* orthorhombic La2O5Zn2 (space group Pnma, #62): r²SCAN (remark: without LO-TO splitting) ω_max(Γ) 613 cm⁻¹
* monoclinic Cu2O7Sr4 (space group P21/c, #14): r²SCAN (remark: without LO-TO splitting) ω_max(Γ) 688 cm⁻¹
* Ruddlesden-Popper O4Sr2Ti: r²SCAN (remark: without LO-TO splitting) ω_max(Γ) 565 cm⁻¹ [experimental value: highest zone-centre phonon = 578 cm⁻¹ (powder, Raman)]
* NaBa4B3N6 (space group Im-3m): r²SCAN (remark: without LO-TO splitting) ω_max(Γ) 1655 cm⁻¹
* Ag2Ta4O11 (space group R-3c): r²SCAN (remark: without LO-TO splitting) ω_max(Γ) 883 cm⁻¹
* HfSiO4 (space group I41/amd): r²SCAN (remark: without LO-TO splitting) ω_max(Γ) 1026 cm⁻¹ [experimental value: highest zone-centre phonon = 1018 cm⁻¹ (Raman spectroscopy)]
* rhombohedral La4O12Ti3 (space group R-3, #148): HSE (remark: without LO-TO splitting) ω_max(Γ) 772 cm⁻¹
* trigonal AlCaF6Na (space group P321, #150): r²SCAN (remark: without LO-TO splitting) ω_max(Γ) 635 cm⁻¹
* monoclinic HfO2 (space group P21/c, #14): HSE (remark: without LO-TO splitting) ω_max(Γ) 774 cm⁻¹ [experimental value: highest zone-centre phonon = 773 cm⁻¹ (Raman scattering)]
* rhombohedral BiGdTe3 (space group R3m, #160): r2SCAN+rVV10 (remark: without LO-TO splitting) ω_max(Γ) 152 cm⁻¹
* rhombohedral KO12Sb3Zn4 (space group R3, #146): r²SCAN (remark: without LO-TO splitting) ω_max(Γ) 716 cm⁻¹